DFT results

HSE06@PBE predicts that tetragonal LaOCl (P4/nmm) (+3% biaxial strain in the (001) plane) has a calculated band gap of 6.71 eV.
PBE+D3(BJ) predicts that 3R-indium monoselenide (under uniaxial strain of +3% in the [0001] direction) has a calculated smallest direct gap of 0.505 eV. Experimentally, unstrained InSe (rhombohedral, R3m) has a smallest direct gap of 1.35 eV.
DFT-LDA gives Ta₅Nb₅Si₆ (I4̄) a density of states within about 0.4 eV of the Fermi level of 0.402 states/eV per atom.
DFT (PBE) predicts that YSc2InN4 (R3m) has a mean electron effective mass of 0.42 m_e.
DFT (PBE) gives Na₃In (I4/mmm) a density of states within about 0.2 eV of the Fermi level of 0.563 states/eV per atom and a mean Fermi velocity of 5.733 10⁵ m/s.
DFT-LDA gives Zr2Ni (I4/mcm) (-2.4% biaxial strain in the (001) plane) a volume of 16.9 Å³/atom. In experiments on unstrained Zr2Ni (I4/mcm), the volume is 18.32 Å³/atom (diffraction).
DFT (PBEsol) predicts that Ti₄CN₃ (R3̄m) has a volume of 9.5 Å³/atom.
DFT (r2SCAN) predicts that Pb₃ZrTi₂O₉ (Pm) (remark: doubtful) has a hole mass (harmonic mean over directions) of 0.562 m_e.
Tersoff (force field) predicts that GeSi₂ (I4̄m2) ((001)-plane biaxial strain: -0.5%) (remark: without LO-TO splitting) has a highest zone-center phonon frequency of 518 cm-1.
DFT (PBE) predicts that Ni3Cu4 (C2/m) (+1.5% uniaxial strain along [010], other dimensions held) has a largest spin moment on one atom of 0.201 μB.
DFT (PBE) predicts that PtPdSi (F4̄3m) (remark: without LO-TO splitting) has a highest zone-center phonon frequency of 312 cm-1.
LAK predicts that Sr2RuTaO6 (P4/mmm) has a calculated band gap of 0.00 eV.